DFT results

Calculations on trigonal InNaS2 (#164) with WC yield a compression modulus of 49 GPa.

With SevenNet-l3i5 (machine-learned potential), we obtain for tetragonal Rb2SeBr4 (#139) ((110) plane strained biaxially by +2%) an E_strained − E_unstrained of 1.290 meV atom⁻¹ and an average in-plane normal stress (+ tensile, − compressive) of 0.240 GPa.

With rVV10, we obtain for Mo2SeTe3 (Pm) a compression modulus of 40 GPa.

With MACE-MPA-0+D3(BJ) (machine-learned potential), we obtain for Na2SnGeBr6 (R3) a formation energy of -1.29 eV atom⁻¹.

Calculations on triclinic ordered In2Si0.5Ge1.5O7 (#1) with MACE-MPA-0+D3(BJ) (machine-learned potential) yield a compression modulus of 120 GPa.

When unstrained FeC2N2S2 (C2/m) is measured, the ordered moment is 4.95 μB (for Fe, 10 K, neutron powder diffraction). Calculations on FeC2N2S2 (C2/m) (-0.75% uniaxial strain along [100]) with HISS (remark: not the ground state) yield a largest on-site spin moment of 3.489 Bohr magnetons.

With DFT-r2SCAN, we obtain for tetragonal AgSrSi3 (#107) a formation energy of -0.19 eV atom⁻¹.

Calculations on chalcopyrite zinc germanium diarsenide (#122) ([100] axis strained by -3%, remaining dimensions unchanged) with DFT-PBEsol yield an E_strained − E_unstrained of 6.777 meV atom⁻¹ and a uniaxial stress (+ tensile, − compressive) of -3.280 GPa.

Calculations on orthorhombic Li2SiS3 (#36) with DFT (LDA) yield a cell volume per atom of 18.6 Å³ per atom.

With AM05, we obtain for trigonal Nb2C (niobium subcarbide) (#164) ((10-10) plane strained biaxially by +2.4%) a density of states within about 0.2 eV of the Fermi energy of 0.431 states/eV per atom, a mean magnitude of the group velocity on the Fermi surface of 4.758 10⁵ m/s, an E_strained − E_unstrained of 12.60 meV atom⁻¹ and an average in-plane normal stress (+ tensile, − compressive) of 6.862 GPa.

With r²SCAN+D3(BJ), we obtain for trigonal SnHf2SSe5 (#156) (uniaxial [11-20] strain of +2.4%) a wavenumber of the lowest-lying optical phonon at the Brillouin zone centre (negative if imaginary) of 17.05 cm-1.

With DFT (LDA), we obtain for cubic GaIrTiMg (#216) a compression modulus of 172 GPa.

With DFT-PBEsol, we obtain for Sr3Mg3N2Sb2 (Fmmm) a formation energy of -0.79 eV atom⁻¹.

Calculations on YZr2N3 (P-3m1) with PET-OMat-S (machine-learned potential) yield a cell volume per atom of 12.8 Å³ per atom.

Calculations on monoclinic VWN (#10) with DFT-HSE06 (remark: doubtful: it includes the strain energy of another functional's geometry) yield a formation energy of -0.50 eV atom⁻¹.

With MACE-MPA-0 (machine-learned potential), we obtain for trigonal Ba2BO3Cl (#164) a formation energy of -2.91 eV atom⁻¹.

Calculations on trigonal In3Pd2 (#164) (uniaxial [11-20] strain of -2%) with PET-OMat-S (machine-learned potential) (remark: without LO-TO splitting) yield a top zone-centre optical mode of 166 cm-1.

With PET-MAD-S 1.6 (machine-learned potential), we obtain for W2ZnO4 (Fd-3m) (-2.25% biaxial strain in the (111) plane) a cell volume per atom of 11.1 Å³ per atom.

Calculations on InGeS3 (C2/m) with r²SCAN+D3(BJ) yield a cell volume per atom of 22.6 Å³ per atom.

Calculations on monoclinic ordered Ba2.5Sr0.5OSe2 (#12) with DFT-HSE06 yield an average of the 6 shortest interatomic distances from the O site of 2.948 Å.

With r²SCAN+D3(BJ), we obtain for monoclinic ordered In0.5Ga0.5SbSe (#6) an a-axis lattice constant of 6.559 Å, a cell parameter along the b axis of 3.977 Å, a c-axis lattice parameter of 7.549 Å, a density ρ of 5.174 g/cc, an average nearest-neighbor distance of 2.578 Å and an average bond length from In to its 4 closest atoms of 2.679 Å.

Calculations on rhombohedral ordered Zn0.5Hg0.5PbO3 (#146) with DFT-PBEsol yield a cell volume per atom of 13.3 Å³ per atom.

Calculations on orthorhombic MnPdSrSi2 (#22) with HISS (remark: doubtful) yield a cell volume per atom of 19.1 Å³ per atom.

With DFT-HSE06, we obtain for chalcopyrite CuBSe2 a theoretical bandgap of 2.41 eV.

With AM05, we obtain for Ti6Fe4ZnIn (I4/mmm) a formation energy of -0.34 eV atom⁻¹.

With HISS, we obtain for orthorhombic GaAgSc (#63) a theoretical bandgap of 0.00 eV.

Calculations on tetragonal SnCdCuAgSe4 (#82) with r²SCAN+rVV10 yield a formation energy of -0.40 eV atom⁻¹.

With DFT-HSE06, we obtain for hexagonal InCu (#194) (uniaxial [1-100] strain of +3%) (remark: doubtful: the k-mesh, or the interpolation on it, may be too coarse) an E_strained − E_unstrained of 0.243 meV atom⁻¹ and a uniaxial stress (+ tensile, − compressive) of -0.680 GPa.

Measurements on CdS (F-43m) find a volume of 24.81 Å³/atom (diffraction). With PET-MAD-S 1.6 (machine-learned potential), we obtain for tetragonal CdS (cadmium(II) sulfide) (#136) a cell volume per atom of 26.5 Å³ per atom.

With DFT-r2SCAN, we obtain for hexagonal Co2Ru3Mo (#187) a wavenumber of the lowest-lying optical phonon at the Brillouin zone centre (negative if imaginary) of 71.63 cm-1.

With DFT-r2SCAN, we obtain for tetragonal ordered Fe2Sb0.75As0.25 (#107) a cell volume per atom of 15.8 Å³ per atom.

With DFT-PBEsol, we obtain for tetragonal AgSc2Cd (#123) (using the CdY2Ag cell parameters) (remark: without LO-TO splitting) a top zone-centre optical mode of 151 cm-1.